DFT results

We ran DFT (r2SCAN) on Be2 C1 F2 O3 (#35) and found that its volume per atom is 12.3 Å^3/atom.
When TlLuYCl7 (thallium lutetium yttrium chloride) (#146) is calculated with hybrid DFT (HSE06), the volume per atom is 29.9 Å^3/atom.
We ran r²SCAN+rVV10 on Eu2 I1 P1 (#166) and found that its volume per atom is 31.0 Å^3/atom. As measured, Eu2 I1 P1 (R-3m) has a volume of 32.98 Å³/atom (diffraction).
When LiMn8Ge3 (lithium manganese germanide) (#44) is calculated with DFT (r2SCAN), the volume per atom is 13.8 Å^3/atom.
When V5OsBeSi (vanadium osmium beryllium silicide) (#25) is calculated with DFT (r2SCAN), the volume per atom is 12.4 Å^3/atom.
When La4Pb3 (I-43d) is calculated with DFT-PBE, the volume per atom is 35.1 Å^3/atom. As measured, it has a volume of 33.81 Å³/atom (diffraction).
We ran DFT-PBE on allabogdanite (Fe2P) (Pnma) and found that its volume per atom is 10.8 Å^3/atom. Experimentally, Fe2P (P-62m) has a volume of 10.77 Å³/atom (diffraction).
When Cu2CdO4 (P2/c) is calculated with r²SCAN+rVV10, the volume per atom is 12.0 Å^3/atom.